DFT results

NaCl-type yttrium monoselenide by phonons alone in PBEsol, at 300 K → mean free path of electrons at 300 K 3.8 nm
BiCl$_{3}$ (bismuth(III) chloride) (space group P6$_{3}$22) by HSE06 → calculated band gap 3.1 eV
ordered W$_{0.5}$Mo$_{0.5}$Te$_{2}$ (space group Pmma) by the Wannier-Mott model (on r2SCAN's masses and permittivity) → radius of the exciton by the Wannier-Mott model 21.8 Å, binding energy of the exciton by the Wannier-Mott model 0.024 eV
PtSbTe (space group P2$_{1}$3) by r2SCAN → volume 24 Å³ per atom
La$_{2}$BrF$_{7}$ (space group Cm) by r2SCAN+rVV10 → net moment 0.0 μB per atom
K$_{2}$LiAlH$_{6}$ (space group Fm$\bar{3}$m) by G0W0 with spin-orbit coupling → calculated band gap 5.2 eV
Ra7BaPt (space group I4mm) by PBEsol → logarithmic mean energy of the phonons that couple 4.5 meV, product of λ and the phonons' mean square energy 4 meV²
Li$_{2}$VO$_{2}$N (space group Cmc2$_{1}$) by r2SCAN+rVV10 → volume 11 Å³ per atom
AgRh(CO$_{3}$)$_{2}$ (space group R$\bar{3}$c) by r2SCAN+D4 → net moment 0.0 μB per atom
LiPt$_{2}$Sb (space group Fm$\bar{3}$m) by r2SCAN → spin polarisation of the current, negative for the minority spin 0.0 %, lowest plasma frequency of any direction 6.47 eV, highest plasma frequency of any direction 6.47 eV, resistivity times mean free path 9.1 10⁻¹⁶ Ω m², resistivity times mean free path, along the best axis 9.1 10⁻¹⁶ Ω m², resistivity times mean free path, along the worst axis 9.1 10⁻¹⁶ Ω m²
ZnBe$_{4}$S$_{5}$ (space group C2) by HSE06 → net moment 0.0 μB per atom
CdSiO$_{3}$ (cadmium metasilicate) (space group R$\bar{3}$) by HSE06 → calculated band gap 4.2 eV [experiment: CdSiO3 (P21/c): band gap 5.1 eV (powder, 10 K, synchrotron UV-VUV luminescence excitation edge)]